{"formula": "tetragonal intermetallic CrPd12Zn3", "sg": "No. 123", "xc": "r²SCAN", "magnetic moment per atom [μ_B/atom]": 0.18}
{"formula": "orthorhombic LiGeN", "sg": "No. 62", "xc": "DD-r2SCANH", "calculated band gap [eV]": 4.57}
{"formula": "tetragonal CdTl2GeO4", "sg": "No. 82", "xc": "HSE", "remark": "doubtful: it relaxed to a cell whose proportions differ from the given one's by over 8%", "calculated smallest direct gap [eV]": 3.171}
{"formula": "monoclinic intermetallic Pd5Sn", "sg": "No. 12", "xc": "r²SCAN", "formation energy from the elements [eV/atom]": -0.36}
{"formula": "C10H14MgN4O8", "sg": "P-1", "xc": "optB88-vdW", "calculated band gap [eV]": 3.17}
{"formula": "rhombohedral LiBiO3 (lithium bismuth oxide)", "sg": "No. 161", "xc": "GGA-PBEsol", "electron band mass [m₀]": 0.49}
{"formula": "monoclinic BaScAgSe3 (barium scandium silver selenide)", "sg": "No. 11", "case": "+0.8% biaxial strain in the (001) plane", "xc": "GGA-PBEsol", "electron band mass [m₀]": 0.50}
{"formula": "cubic intermetallic LiLuNiPb", "sg": "No. 216", "case": "+1% biaxial strain in the (001) plane", "xc": "r²SCAN", "atomic volume [Å³/atom]": 17.5}
{"formula": "triclinic C12H12N2S2", "sg": "No. 2", "case": "at 3 GPa", "xc": "r2SCAN+rVV10", "atomic volume [Å³/atom]": 8.7}
{"formula": "orthorhombic AlS (aluminum sulfide)", "sg": "No. 58", "xc": "HSE", "calculated band gap [eV]": 2.68}
{"formula": "YBrClI", "sg": "P-1", "xc": "LDA", "remark": "doubtful", "hole effective mass (harmonic mean over directions) [m₀]": 3.293}
{"formula": "Zr4SnC2Se", "sg": "P-6m2", "xc": "vdW-DF3-opt2", "density of states within about 0.2 eV of the Fermi energy [states/eV per atom]": 0.361}
{"formula": "Ti2Si2O7", "sg": "C2/m", "case": "+2.25% uniaxial strain along [010]", "xc": "r2SCAN+SOC", "calculated band gap [eV]": 0.00}
{"formula": "trigonal intermetallic Ti3MoRu2", "sg": "No. 164", "xc": "MACE-MPA-0 (machine-learned potential)", "formation energy from the elements [eV/atom]": -0.54}
{"formula": "tetragonal intermetallic Mn2Ga5", "sg": "No. 127", "case": "+3.6% biaxial strain in the (110) plane", "experimental value": "unstrained Mn2Ga5 (P4/mbm): volume = 15.19 Å³/atom (293 K, diffraction)", "xc": "GGA-PBEsol", "atomic volume [Å³/atom]": 14.9}
{"formula": "cubic intermetallic Sc2RuAu", "sg": "No. 221", "xc": "GGA-PBEsol", "calculated band gap [eV]": 0.00}